Simulation summary

We ran PBE0@PBE on CdPbS₂O₆ (Pm) and found that its computed E_gap is 4.6 eV.
We ran PBE on orthorhombic zinc silicon nitride (-1.5% uniaxial strain along [100]) and found that its computed E_gap is 3.6 eV.
When Ti₂ZrHfO₈ (P2) is calculated with r²SCAN0, the computed E_gap is 5.5 eV.
We ran HSE06@PBE on MoZrO₅ (I4mm) (at 4 GPa) and found that its computed E_gap is 2.7 eV.
When In2GaAlSb4 (Pmm2) is calculated with r²SCAN0, the computed E_gap is 1.4 eV.
We ran LDA on In₄O₄SeS (P-6m2) (+0.5% biaxial strain in the (0001) plane) and found that its computed E_gap is 0.0 eV.
We ran HSE06@PBE on SnPbAg₂Se₄ (I-4) (+2.25% shear strain between [110] and [001]) and found that its computed E_gap is 1.1 eV.
We ran HSE06@PBE on zinc-blende AlP (F-43m) and found that its computed E_gap is 2.4 eV. Experimentally, it has a band gap of 2.45 eV (300 K).
When Ga2AlAs3 (P3m1) is calculated with HSE06@PBE, the computed E_gap is 1.3 eV.
We ran HSE06@PBE on AlTaO₄ (aluminum tantalate) (P-4m2) and found that its computed E_gap is 5.0 eV.
We ran vdW-DF-cx on ordered CoGe₀.₂₅Si₀.₇₅ (R3) and found that its computed E_gap is 0.0 eV.
We ran r²SCAN+rVV10 on Bi₂Sn₃ (Pn-3m) (at 2 GPa) and found that its computed E_gap is 0.0 eV.
We ran PBE0@PBE on LiC (Immm) (-0.75% biaxial strain in the (100) plane) and found that its computed E_gap is 5.4 eV.
We ran PBE on ZnPbSe₂ (P6₃mc) and found that its computed E_gap is 0.7 eV.
When Sb3AsSe3 (R3m) is calculated with WC, the computed E_gap is 0.9 eV.
We ran HSE03 on InGaZnO4 (R3m) (+1.5% biaxial strain in the (0001) plane, other dimensions held) and found that its computed E_gap is 2.4 eV. As measured, unstrained InGaZnO4 (R-3m) has a band gap of 3.27 eV (powder, optical gap).
When Sn₅MgO₆ (Cm) (+0.8% uniaxial strain along [010]) is calculated with PBE, the computed E_gap is 1.2 eV.
When HAuO₂ (Pmn2₁) (at 10 GPa) is calculated with PBE, the computed E_gap is 0.0 eV.
When Sn₃GeSi₂N₈ (Pm) is calculated with PBEsol, the computed E_gap is 1.2 eV.
We ran AM05+SOC on CsCl-type SiRu (-1.6% biaxial strain in the (001) plane) and found that its computed E_gap is 0.0 eV. When unstrained SiRu (P213) is measured, the band gap is 0.26 eV (electrical transport).
When WReO6 (P4/mmm) (-0.75% biaxial strain in the (001) plane) is calculated with r2SCAN, the computed E_gap is 0.0 eV.
When ScAlO₃ (scandium aluminate) (R-3c) is calculated with HSEsol, the computed E_gap is 5.7 eV.
When cubic strontium zirconate (Pm-3m) is calculated with PBE, the computed E_gap is 3.3 eV.
When GaInAsSb (P3m1) (+1% biaxial strain in the (0001) plane) is calculated with PBE, the computed E_gap is 0.0 eV.